Computed values

Formula  Symmetry  System  observed  Theory  Remark  Calculated energy band gap [eV]
rhombohedral WAl$_5$  R32, no. 155  ε$_{biax}$ = +2% in the (10-10) plane, all other strains zero  -  HSE06  -  0.00
tetragonal silver orthophosphate (Ag$_3$PO$_4$)  I-42m, no. 121  -  -  HSE06  -  1.69
triclinic FeS$_6$F$_2$  P-1, no. 2  ferromagnetic (100) planes stacked antiferromagnetically  -  HSE06  -  2.51
tetragonal Au$_2$InBi  P4/mmm, no. 123  -0.75% strain applied along the [100] axis  -  r2SCAN  -  0.00
tetragonal YAu$_4$Li$_2$  I4/mmm, no. 139  -  -  r2SCAN  -  0.00
trigonal NbMoSiC$_3$  P3m1, no. 156  P3m1-ordered, unlike-pair fraction 14%  -  HSE06  -  0.00
triclinic NiTa$_2$Cl$_{12}$  P-1, no. 2  -2.4% strain applied along the [100] axis  -  GW (G0W0 from r2SCAN)  -  4.10
BaZnPb2  I4/mmm  -  -  LDA  -  0.00
orthorhombic CFN  Pmmn, no. 59  at 1.5 GPa  -  rVV10  -  5.02
tetragonal ordered Mo$_3$Sn$_{0.5}$Si$_{0.5}$  P4/mmm, no. 123  -  -  PBEsol  -  0.00
cubic CuMn$_2$Se$_4$  Fd-3m, no. 227  moments at tetrahedral angles  -  WC  -  0.00
orthorhombic aluminum niobate (AlNbO$_4$)  Cmcm, no. 63  -  -  LDA  -  3.62
monoclinic TiMnTe$_4$  C2/m, no. 12  +1.6% (100) biaxial strain  -  PBEsol+DMFT  -  0.00
TaTiW2  P4/mmm  -  -  PBEsol+DMFT  -  0.00
monoclinic ordered BiSe$_{1.75}$S$_{0.25}$  Cm, no. 8  ε = -2.4% along [010], all other strain components zero  -  HSE06+D3(BJ)  -  1.24
cubic NbCoSi  F-43m, no. 216  -  -  PBEsol  -  0.84
cubic niobium monoxide (NbO)  Pm-3m, no. 221  +6.75% [001]/[110] shear strain  unstrained NbO (Pm-3m): band gap = 0 eV (a metal, no gap)  HSE06  -  0.00
tetragonal Mg$_7$MnO$_8$  P4/mmm, no. 123  +0.5% strain applied along the [110] axis  -  HSE06  -  2.34
monoclinic InAl$_2$As$_2$Sb  Cm, no. 8  -  -  r2SCAN  -  1.25
trigonal SnCd$_3$STe$_3$  P3m1, no. 156  -1.6% (11-20) biaxial strain  -  Hartree-Fock  -  5.36
triclinic P$_4$SeO$_7$  P-1, no. 2  at 8 GPa  -  HSE06+D3(BJ)  -  3.87
tetragonal HfV$_3$  P4/nmm, no. 129  -  -  HISS+SOC  doubtful: it relaxed to a cell whose proportions differ from the given one's by over 8%  0.00
EuPt  P63/mmc  -  -  HSE06  -  0.00
cubic BiTlF$_6$  Fm-3m, no. 225  -1.2% strain applied along the [001] axis  -  HSE06  -  3.39
tetragonal Zr$_2$CrAg  P4/mmm, no. 123  with the lattice vectors of Zr$_2$MoAg  -  LAK  -  0.00
cubic tetramanganese nitride (Mn$_4$N)  Pm-3m, no. 221  +3% (110) biaxial strain  -  PBEsol  doubtful  0.00
orthorhombic CrIn$_2$Se$_2$S$_2$  Imma, no. 74  ferromagnetic (110) planes stacked antiferromagnetically  -  LDA  -  0.00
BaCuMnTe3  P21/m  -  -  PBEsol+DMFT  -  0.00
uranium iron germanide (UFe2Ge2)  I4/mmm, No. 139  uniaxial strain ∥ [001]: +2%  unstrained UFe2Ge2 (ThCr2Si2 type, I4/mmm): band gap = 0 eV (a metal, no gap)  PBEsol  -  0.00
trigonal BiSF  P3m1, no. 156  -  -  rSCAN  -  1.78
hexagonal Zr$_6$FeAl$_2$  P-62m, no. 189  -  -  vdW-DF2  -  0.00
CaAg2Se4  I41/a  -  -  HSE06  -  0.00